First-principles data

formula	space group	system	method	remark	result	experiment
Ni₂AgCuAl₆	P3m1	+1.5% shear strain between [0001] and [11-20]	r2SCAN	-	density of states within about 0.2 eV of the Fermi level 0.190 states/eV per atom; energy relative to the unstrained cell 0.797 meV/atom; shear stress 1.194 GPa	-
ordered ScTe₀.₅S₀.₅	R3̄m	-	PBEsol	-	density of states within about 0.2 eV of the Fermi level 0.461 states/eV per atom; mean Fermi velocity 2.866 10⁵ m/s	-
Al5NAs2Sb2	R3m	-	HSE06	-	volume 22.7 Å³ per atom	-
Sc₂B₃N₅	I4̄m2	-	SCAN+rVV10	-	mean electron effective mass 0.63 electron masses	-
hexagonal close-packed Ni	-	+3% uniaxial strain along [0001], other dimensions held	MEAM (force field)	-	energy relative to the unstrained cell 10.48 meV/atom; uniaxial stress, positive in tension 9.861 GPa	-
Nb₂Ni₂Zn₃	C2/m	-	r2SCAN	-	lattice constant a 8.684 Å; lattice constant b 3.927 Å; lattice constant c 6.184 Å; density 8.460 g/cm³; mean distance to the nearest neighbour 2.442 Å; β of the conventional cell 111.6 °	-
Ba₃Tl₂P₄	C2/c	-	r2SCAN	-	hole mass (harmonic mean over directions) 0.379 m_e	-
Na₄CdAs₂	R3̄m	+2.4% biaxial strain in the (0001) plane	GW (G0W0 from r2SCAN)	-	computed band gap 1.40 eV	-
cubic CaVO₃	-	-	SCAN	doubtful: it includes the strain energy of another functional's geometry	formation energy -3.06 eV per atom	-
Cs2CaPb2Te4	C2/m	-	PET-OMat-S (machine-learned potential)	-	shear modulus (Hill average) 7.21 GPa; Young's modulus (Hill average) 18.50 GPa; Poisson's ratio (Hill average) 0.284; longitudinal speed of sound in a polycrystal 2.129 km/s; transverse speed of sound in a polycrystal 1.170 km/s; elastic Debye temperature 110.7 K	-
Mn₆BGe₂	P6̄2m	+1.5% uniaxial strain along [11-20]	r2SCAN	-	mean transverse strain -0.378 %	-
V₄O₉	Pnma	+1% uniaxial strain along [010]	LDA	-	density of states within about 0.4 eV of the Fermi level 0.306 states/eV per atom; spin polarisation near the Fermi level 37.76 %; largest spin moment on one atom 0.942 μB	-
Pd₇Ge	Fm3̄m	-	PET-OMAD-S (machine-learned potential)	-	volume 14.5 Å³ per atom	-
phenacite-type Ge₃N₄	-	+1.2% shear strain between [1-100] and [11-20]	PBEsol	doubtful: two programs disagree under PBEsol	hole mass (harmonic mean over directions) 5.787 m_e	-
SrTiNiAs₂	F222	-	PBEsol	-	volume 19.7 Å³ per atom	-
Au₂AgSn	P4/mmm	-	PBEsol	without LO-TO splitting	highest zone-center phonon frequency 155 cm⁻¹	-
SrTeWO₆	P3	-	HSE06	-	mean electron effective mass 2.04 electron masses	-
Cu₃AgO₄	P2	-	HSE06	doubtful: the average over energy may be far from the value at the Fermi level itself, and can even change the other way	density of states within about 0.4 eV of the Fermi level 0.358 states/eV per atom	-
ordered Al₂Te₁.₅Se₁.₅	Cm	-	vdW-DF-C09	-	computed band gap 2.08 eV	-
ordered Hf₀.₆Ti₀.₄Se₁.₈Te₀.₂	P3m1	at 3 GPa	rev-vdW-DF2	-	computed band gap 0.00 eV	-
Y₅NiSe₄	I4/m	+2.4% biaxial strain in the (001) plane	HSE06	-	volume 24.6 Å³ per atom	-
Mo₂IrCu₂Pt₃	Pmm2	-	r2SCAN	-	bulk modulus 261 GPa	-
Mg₄Pt₂GaPb	P6̄m2	-	MACE-MPA-0 (machine-learned potential)	-	formation energy -0.49 eV per atom	-
Sc₂Ni₉Ga	P4/mmm	-1.2% biaxial strain in the (001) plane	HSEsol	doubtful: the cells may be in different spin or electronic states, so their differences needn't come from the stated change	volume 11.6 Å³ per atom	-
Ag₃PS₄	I4̄2m	-3% biaxial strain in the (001) plane, other dimensions held	GW (G0W0 from HSE06)	-	computed band gap 2.52 eV	unstrained Ag3PS4 (Pmn21): optical gap 2.43 eV (at room temperature, by diffuse reflectance)
Fe3Pt	P2/m	-	BEEF-vdW	-	net magnetic moment 2.17 μB per atom	Fe3Pt (Cu3Au (L1_2) type, ordered, Pm-3m): saturation moment per atom 2.2 μB (extrapolated to 0 K, magnetization)
Mg2SnZnO4	P2/m	at 16 GPa	HSE06	-	computed band gap 0.60 eV	-
Zn₂HfPbO₆	R3	-	PBEsol	-	mean electron effective mass 0.26 electron masses	-
Ta₃Nb₂Rh	P4/mmm	+1.5% biaxial strain in the (001) plane, other dimensions held	r2SCAN	-	density of states within about 0.2 eV of the Fermi level 0.819 states/eV per atom; energy relative to the unstrained cell 10.68 meV/atom; mean in-plane stress, positive in tension 6.735 GPa	-
RbAlAsH	P6₃mc	-	PBEsol	-	mean electron effective mass 0.41 electron masses	-
TaCoCu₄	F4̄3m	-	SevenNet-l3i5 (machine-learned potential)	-	longitudinal speed of sound in a polycrystal 5.276 km/s; transverse speed of sound in a polycrystal 2.080 km/s; elastic Debye temperature 302.2 K	-
Ir₂CoPdSi₂	P3m1	-2% biaxial strain in the (0001) plane	HSEsol	doubtful	energy relative to the unstrained cell 14.49 meV/atom; mean in-plane stress, positive in tension -8.643 GPa	-